formula  space group  system  method  calculated electronic band gap [eV]  measured
CdZn3Se4  I-42m  -  HSE06  2.16  CdZn3Se4 (alloy, F-43m): band gap 2.46 eV (film, 15 K, photoluminescence)
Cs3Ag  P-6m2  -  r2SCAN  0.00  -
wurtzite AlSb  -  start: r²SCAN  GW (G₀W₀@r2SCAN)  1.90  AlSb (F-43m): band gap 1.6 eV (300 K)
luzonite-type InGa3P4  #215  -  HSE06  2.05  -
CdAl2S4  Pc  -  HSE06  4.00  CdAl2S4 (I-4): optical gap 3.94 eV (assuming a direct transition, at 85 K, from optical transmittance and reflectance, on a single crystal)
IrGaSi  Cmce  -  HSE06  0.36  -
B3P2S  R-3m  -  HSE06+D3  0.06  -
Nb-Mo-Al compound NbMo2Al  #131  -  r2SCAN  0.00  -